1. MnFeNi2 [#47], (010) in-plane biaxial strain of +1.5%, no out-of-plane cell relaxation: MEAM (force field) elastic strain energy 5.719 meV atom⁻¹, ⟨σ∥⟩ (tension positive) 5.081 GPa
2. TiIrSi4 [#38]: SevenNet-l3i5 (machine-learned potential) (remark: without LO-TO splitting) top zone-centre optical mode 400 cm⁻¹
3. Ca2CuO3 [#71], under +2.4% shear between [001] and [100]: SevenNet-l3i5 (machine-learned potential) elastic strain energy 0.945 meV atom⁻¹, τ 0.985 GPa
4. KBiHfTiO6 [F-43m]: r²SCAN (remark: without LO-TO splitting) top zone-centre optical mode 874 cm⁻¹
5. BaCaHf2O6 [Fm-3m]: SevenNet-0 (machine-learned potential) longitudinal wave velocity of the polycrystalline aggregate 6.363 km s⁻¹, transverse sound velocity vt of the polycrystalline aggregate 3.651 km s⁻¹, Debye temperature from elastic constants 496.9 K
6. TaNiSi [#216]: PBE compression modulus 187 GPa
7. W2Mo2Se7Te [#156], under biaxial strain of -1.5% in the (0001) plane: GFN1-xTB (tight binding) elastic strain energy 4.781 meV atom⁻¹, ⟨σ∥⟩ (tension positive) -2.753 GPa
8. FeNiGe2 [#26], under biaxial strain of -0.75% in the (001) plane: PBE net magnetic moment μ 0.26 Bohr magnetons per atom
9. RbLi4La [P6/mmm], -3% uniaxial strain along [0001], other dimensions held: MACE-MPA-0 (machine-learned potential) (remark: doubtful: it relaxed to a cell whose proportions differ from the given one's by over 8%; without LO-TO splitting) top zone-centre optical mode 265 cm⁻¹
10. Ti2Mo5CrN8 [#156], under biaxial strain of +1% in the (0001) plane: PET-OMat-S (machine-learned potential) elastic strain energy 3.548 meV atom⁻¹, ⟨σ∥⟩ (tension positive) 5.666 GPa
11. WCoAl2 [#123]: PBE near-Fermi-level density of states (DOS, window half-width ≈ 0.2 eV) 0.558 states/eV per atom, avg. Fermi velocity vF 3.953 10⁵ m/s
12. VTaSe4 [#65], +0.75% strain applied along the [001] axis: PBE net magnetic moment μ 0.29 Bohr magnetons per atom
13. Ba2HfNbO6 [#123]: r²SCAN near-Fermi-level density of states (DOS, window half-width ≈ 0.2 eV) 0.242 states/eV per atom
14. K3TaO8 [#121]: HSE06@PBE calculated band gap Eg 5.61 eV
15. LuNbS4 [#119]: r²SCAN calculated band gap Eg 0.00 eV
16. LuGa2AlO6 [R3]: r²SCAN electron effective mass m* 0.32 m_0
17. ZrS2, freestanding sheet, in-plane strain: +1%, biaxial: PBE0@PBE ionization energy 7.34 eV
18. BaSrZrTiO6 [#216], (001) in-plane biaxial strain of +2%, no out-of-plane cell relaxation: B3LYP calculated min. direct gap 4.061 eV
19. MgZnGa4O8 [#216]: PBE directionally averaged hole effective mass (harmonic mean) 2.369 m_0
20. YLuSi2O7 [#5], under biaxial strain of +0.8% in the (001) plane: vdW-DF2 calculated band gap Eg 4.59 eV
21. rutile CrO2 [P42/mnm]: PBEsol mean atomic volume 9.3 Å³/atom; vs measured: volume 9.50 Å³/atom (diffraction)
22. α-quartz SiO2: r2SCAN+D3(BJ) (remark: doubtful: it includes the strain energy of another functional's geometry) formation enthalpy -3.07 eV atom⁻¹; vs measured: formation enthalpy -911 kJ/mol (α quartz, 298.15 K)
23. W2Re [#69]: rev-vdW-DF2 near-Fermi-level density of states (DOS, window half-width ≈ 0.2 eV) 0.733 states/eV per atom, avg. Fermi velocity vF 6.851 10⁵ m/s
24. Gd2Fe15Pt2B3 [R-3m]: PBE+U highest spin magnetic moment among all atomic sites 7.040 μB
25. orthorhombic Ta3N5: TPSS calculated min. direct gap 1.499 eV
26. Sc4InAl2N7 [#160]: PBE mean atomic volume 10.9 Å³/atom
27. GaAlN2 [R3m]: LDA calculated min. direct gap 2.884 eV
28. AuGaAl [#216]: PBEsol (remark: without LO-TO splitting) top zone-centre optical mode 233 cm⁻¹
29. ScAlN2 [#156], at p = 4 GPa: PBE lattice constant a 3.319 angstrom, cell parameter along the c axis 5.147 angstrom, density ρ 3.380 g cm⁻³, ⟨dNN⟩ 1.938 angstrom, shortest Sc–neighbor distance in the first coordination shell 2.019 angstrom, maximum distance from Sc to its first-shell neighbors 2.149 angstrom
30. HfSn3Se6S2, sheet, -0.75% biaxial strain in its plane: PBE (remark: doubtful: the gap is so narrow that the bands may be inverted) directionally averaged hole effective mass (harmonic mean) 0.410 m_0
31. Li3Cl2Br [#187]: revPBE+D3(BJ) mean atomic volume 17.3 Å³/atom
32. Rb2PtS2 [Immm], -1.2% uniaxial strain along [100]: PBE lattice constant a 3.642 angstrom, unit cell dimension b 7.409 angstrom, cell parameter along the c axis 10.03 angstrom, density ρ 5.276 g cm⁻³, ⟨dNN⟩ 2.801 angstrom, shortest Rb–neighbor distance in the first coordination shell 3.429 angstrom; vs measured: Rb2PtS2 (Immm): a = 3.64, b = 7.33, c = 9.87 Å (diffraction, on the paper's own axes)